First-principles data

In the lab, unstrained ZnSb2O6 (P42/mnm) shows a band gap of 3.31 eV (single crystal, 295 K, UV-vis absorption edge). We ran rSCAN on monoclinic ZnSb2O6 (zinc antimonate) (space group C2/m) (lattice parameters set to ZnV2O6 values) and found that its theoretical smallest direct gap is 1.863 eV.
When cubic NaYbF3 (space group Pm-3m) is calculated with HSE06 hybrid DFT (remark: 4f levels left out), the theoretical band gap is 7.11 eV.
We ran DFT (PBEsol) on orthorhombic Mn2IrCo2AuAl2 (space group Imma) and found that its volume is 13.0 Å³/atom.
We ran PET-OMAD-S (machine-learned potential) on orthorhombic Sc3CP (space group Cmcm) (remark: without LO-TO splitting) and found that its top optical phonon is 520 cm-1.
We ran rMS-RPBEl on tetragonal Sc4FeCo3 (space group P4/mmm) (remark: doubtful) and found that its density of states within about 0.2 eV of the Fermi level is 0.562 states/eV per atom.
When monoclinic Pt2IrNiSi4 (space group Pm) is calculated with LAK (remark: doubtful: it includes the strain energy of another functional's geometry), the energy of formation is -0.59 eV/atom.
When trigonal RbAgSiH6 (space group P312) is calculated with PBEsol+D3(BJ), the volume is 12.9 Å³/atom.
We ran r2SCAN meta-GGA on monoclinic InGa3P2Sb2 (space group Cc) and found that its energy relative to the Cmm2 order is 6.553 meV/atom.
We ran r2SCAN meta-GGA on cubic TaNbW2 (space group Fm-3m) and found that its volume is 16.8 Å³/atom.
When orthorhombic C4H3IN2 (space group Pnma) is calculated with ωB97X (remark: doubtful: the cells may differ in a second way, such as a distortion that only some of them made, so their differences needn't come from the stated change), the theoretical band gap is 8.63 eV.
When LiTlO (space group Pmmn) is calculated with DFT (PBEsol), the elastic Debye temperature is 167.0 K.
When monoclinic C7H5IO2 (space group P21) (external pressure of 4.5 GPa) is calculated with rMGGAC, the theoretical band gap is 2.06 eV.